{"compound": "ordered W₀.₅Mo₀.₅Se₂", "space_group": "#12", "method": "r2SCAN+rVV10", "calculated maximum bandgap in the neighbourhood of the Fermi energy [eV]": 1.036, "calculated occupied-unoccupied gap [eV]": 1.036, "experiment": "W0.5Mo0.5Se2 (monolayer, P63/mmc): optical gap 1.57 eV (monolayer, 300 K, photoluminescence)"}